1. Suzuki-phase Na₆MgBr₈: r2SCAN average volume per atom 27.5 Å^3/atom
2. AgAlGeTe₄ (I4̄): perturbation theory (r2SCAN) ε_∞ used in AMSET 10.2
3. MgCdGe₂P₄ (I4̄): HSE06 HSE06 lattice thermal conductivity in the a direction at room temperature from the phonon BTE 14.79 W m⁻¹ K⁻¹, κ_lat along the b axis at room temperature from the phonon Boltzmann equation in HSE06 14.79 W m⁻¹ K⁻¹, HSE06 lattice thermal conductivity κ_lat in the c direction at room temperature from the phonon Boltzmann equation 14.11 W m⁻¹ K⁻¹, phonon mean-free-path at a normalised accumulated thermal conductivity of 0.5 at room temperature (Peierls–Boltzmann equation, HSE06) 318.6 nm, orientation-averaged phonon thermal conductivity at room temperature excluding phonon-isotope scattering (BTE with the HSE06 hybrid functional) 15.24 W m⁻¹ K⁻¹, four-phonon scattering rate normalized to the total rate for heat-carrying phonons at room temperature (BTE at the HSE06 level) 8.6 %
4. SrO₃ (Aea2): TASK calculated bandgap 3.67 eV
5. CuCd₂GaS₄ (010) surface (Cm): r2SCAN IP 5.16 eV
6. MgFeVMo₃O₁₄ (P2₁): r2SCAN+U (remark: without scattering by spins) κ_ph,a (300 K, r2SCAN+U BTE) 1.00 W m⁻¹ K⁻¹, lattice contribution to the thermal conductivity along b at room temperature (Peierls–Boltzmann equation, r2SCAN with a Hubbard U correction) 1.29 W m⁻¹ K⁻¹, c-axis lattice thermal conductivity at room temperature from the Boltzmann transport equation with r2SCAN+U 0.95 W m⁻¹ K⁻¹, maximum directional κ_L at room temperature from the r2SCAN+U phonon Boltzmann transport equation 1.29 W m⁻¹ K⁻¹, average κ_L at room temperature without isotope scattering (r2SCAN+U, phonon BTE) 1.13 W m⁻¹ K⁻¹
7. Ba₂HfTiO₆ (210) surface (Fm3̄m): r2SCAN surface energy per unit area 1.29 J/m2
8. Y₃RhO₆ (R3̄): r2SCAN ΔE_f -3.12 eV/atom
9. Li₂Ca₂Cu₁₅ (213̄1) surface (R3̄m): r2SCAN surface energy per unit area 1.32 J/m2
10. ZrNbSb (Pnma): r2SCAN spectral bandwidth of optical hyperbolicity 0.00 eV, chroma 4, lightness L* 77.1, a* value 0.00, b* color value (+ yellow, − blue) 4, minimum plasma frequency over polarization directions 2.63 eV
11. FeTiSbO₆ (P4₂nm): r2SCAN+U Λ_50 (r2SCAN+U phonon BTE, 300 K) 51.9 nm, Γ_4ph/Γ_total of heat-carrying phonons at room temperature (r2SCAN+U, BTE) 3.8 %
12. La₂GaGe₂ (C2/m): r2SCAN+rVV10 density 6.56 g/cm^3, formation energy with respect to competing phases 19 meV per atom, atomization energy per atom 4.81 eV/atom, electronic DOS g(E_F) 0.26 per eV per atom
13. wolframite-type MgWO₄ (P2/c): HSE06 calculated minimum direct energy gap 5.04 eV, density 6.89 g/cm^3, formation energy with respect to competing phases -83 meV per atom; vs lab value: band gap = 4.06 eV (wolframite, direct, optical absorption), density = 6841 kg/m³, or 6.841 g/cm³
14. InSeCl (Pmmn): HSE06+D3 magnetization M 0.00 μ_B/atom
15. Zr2Ir (I4/mcm), (321) surface: r2SCAN workfunction 3.65 eV
16. BaAg3Al2 (Cmcm): Meep, on r2SCAN+rVV10 contrast for dense lines and spaces on the mask 94.4 %, best focus (BF) difference between two pitches on the photomask 15.9 nm
17. Al₂GeSe (I4̄2d): r2SCAN lattice thermal conductivity along the most conductive direction at room temperature (BTE, r2SCAN) 22.82 W m⁻¹ K⁻¹
18. Sr₃Sc₄O₉ (R3): r2SCANh ΔE_f -3.54 eV/atom
19. Hf₂TiO₆ (C2/c), temperature: 300: Boltzmann equation in r2SCAN orientationally averaged κ_lat at room temperature from r2SCAN 4.97 W m⁻¹ K⁻¹, κ_lat along the lowest-conductivity axis (T = 300 K, BTE, r²SCAN) 4.32 W m⁻¹ K⁻¹, max/min LTC anisotropy at room temperature (DFT-r2SCAN + BTE) 1.34, average frequency-normalised phonon linewidth at room temperature (Boltzmann transport, r2SCAN) 2.63 %, ratio of coherence conductivity κ_c to total lattice thermal conductivity κ_L at room temperature (BTE with the r2SCAN functional) 14.86 %
20. Zr₄Rh₇Ge₆ (Im3̄m): r2SCAN with the coupling to phonons Sommerfeld constant from r2SCAN with any spin-orbit coupling correction included 17.33 mJ/(mol K²)
21. Li2ZnMnF6 (R3): r2SCAN density 3.90 g/cm^3, formation energy with respect to competing phases 14 meV per atom, atomization energy per atom 4.21 eV/atom
22. ferroelectric LiNbO3 (R3c): Boltzmann equation in r2SCAN ratio of coherence conductivity κ_c to total lattice thermal conductivity κ_L at room temperature (BTE with the r2SCAN functional) 10.31 %, lattice thermal conductivity anisotropy κ_max/κ_min at room temperature (r2SCAN) 1.36, lattice thermal conductivity along the least conductive direction at room temperature (r2SCAN) 4.08 W m⁻¹ K⁻¹, mean relative phonon linewidth at room temperature (r2SCAN) 3.0 %, direction-averaged lattice contribution to the thermal conductivity at room temperature from Boltzmann transport theory at the r2SCAN level 4.56 W m⁻¹ K⁻¹; vs lab value: thermal conductivity = 4.2 W/(m K) (300 K, may be up to 25% too high)
23. Ag2Ga2TeSe3 (C2): r2SCAN+rVV10 calculated bandgap 0.82 eV
24. Sr₂Au₂Sn (P4/mbm): r2SCAN, harmonic lowest zone-centre optical mode frequency calculated with r2SCAN (negative if imaginary) -12 cm⁻¹, largest vibrational wavenumber at the Brillouin-zone centre (r2SCAN, LO shift omitted) 152 cm⁻¹, minimum r2SCAN phonon frequency at cell-doubling zone-boundary points (negative if imaginary) -23 cm⁻¹, frequency of the most unstable phonon mode from r2SCAN (negative, or 0 if all modes are stable) -23 cm⁻¹, highest phonon frequency calculated with r2SCAN 152 cm⁻¹
25. W₂TeS₃ (P3m1): vdW-DF-cx magnetization M 0.00 μ_B/atom
26. BiSbTeSe2 (R3m): r2SCAN high-frequency dielectric constant 21.27; vs lab value: BiSbTeSe2 (alloy, R-3m): electronic permittivity = 35 (in the basal plane, infrared reflectance and interference fringes)
27. Li₂CdTiO₄ (I4̄2m): HSE06 calculated minimum direct energy gap 5.35 eV, calculated band gap with SOC 4.54 eV, density 4.13 g/cm^3, formation energy with respect to competing phases 30 meV per atom
28. Rb₂HgSnSe₄ (I4̄2m): AMSET without the carriers' screening of phonons (r2SCAN's bands fitted to HSE06's, with spin-orbit coupling) POP share of the total electron scattering rate at 900 K (pure crystal) 96 %, n-type power factor anisotropy at 900 K (AMSET, best-axis peak over worst-axis value at the same doping) 2.7, AMSET power factor at 900 K and optimal electron doping along the most favourable axis 12.7 μW/(cm K²), σ (AMSET, n_e = 10¹⁹ cm⁻³, T = 900 K) 15 S/cm, μ_e (n = 10¹⁹ cm⁻³, 900 K, AMSET) 10 cm²/Vs
29. 14H-SiC (112̄0) surface (P3m1): r2SCAN IP 5.56 eV; vs lab value: SiC (phase not stated): ionisation energy = 6.46 eV (p-type; sum of electron affinity and band gap)
30. monoclinic ZnWO₄, temperature: 900, bands: hse06, doping: 19: Boltzmann transport with scattering in proportion to the density of states (r2SCAN's bands fitted to HSE06's, with spin-orbit coupling) Seebeck coefficient α at 900 K for 10¹⁹ cm⁻³ electron doping with relaxation time τ ∝ 1/DOS -441 μV K⁻¹, Seebeck coefficient α at n_h = 10¹⁹ cm⁻³ and T = 900 K with relaxation time τ ∝ 1/DOS 621 μV K⁻¹
31. RbTlGeS₃ (C2/m): r2SCAN+rVV10 density 4.49 g/cm^3, formation energy with respect to competing phases -7 meV per atom, atomization energy per atom 3.57 eV/atom
32. Ti4WN4 (I4/m), pair: Ti W: PET-MAD, in a cluster expansion on structures that the potential relaxed and DFT didn't critical temperature for disordering predicted by a machine-learned interatomic potential's cluster expansion 3140 K, fraction of antisite defects at 1000 K (ML potential cluster expansion) 0.7 %, ordering energy ΔE_ord (CE trained on ML potential energies) 77 meV per atom